Computed values

Within HSE06@PBE, cubic potassium hexafluoroantimonate (Fm-3m) is found to have a calculated E_gap of 7.84 eV.
CoPtAuAgSn4 (Cm) was studied in DFT-HSE06, where its calculated E_gap equals 0.00 eV.
Within DFT-HSE06, Pb4SSe3 (Cmmm) is found to have a calculated E_gap of 0.77 eV.
rhombohedral MoNbSe₄ (R3m) (at 8 GPa) was studied in r²SCAN+rVV10, where its calculated E_gap equals 0.00 eV.
tetragonal BaIrK₂O₄ (I-4m2) (-1% biaxial strain in the (001) plane) was studied in AK13, where its calculated E_gap equals 1.03 eV.
In experiments on Ba2O6ScTa (Fm-3m), the band gap is 4.66 eV (powder, diffuse reflectance). Within PBE0, tetragonal Ba₂O₆ScTa (P4/mmm) is found to have a calculated E_gap of 3.11 eV.
Within DFT-HSE06, monoclinic MnPtSSe₃ (Pm) (spins 120° spiral) is found to have a calculated E_gap of 0.00 eV.
Within HSE03, hexagonal O₁₁SrTa₄ (P6₃22) (+2% uniaxial strain along [1-100]) is found to have a calculated E_gap of 4.76 eV.
Within DFT-r2SCAN, orthorhombic strontium peroxide (Pnma) (+1.6% biaxial strain in the (001) plane) is found to have a calculated E_gap of 2.96 eV.
Within DFT-PBEsol, tetragonal AgTiZn₆ (P4/mmm) is found to have a calculated E_gap of 0.00 eV.
tetragonal CuGe₂MnSr (I-4m2) (+1% uniaxial strain along [001]) was studied in DFT-HSE06, where its calculated E_gap equals 0.00 eV.
tetragonal O₈PbSrW₂ (I-4) was studied in DFT-HSE06, where its calculated E_gap equals 4.91 eV.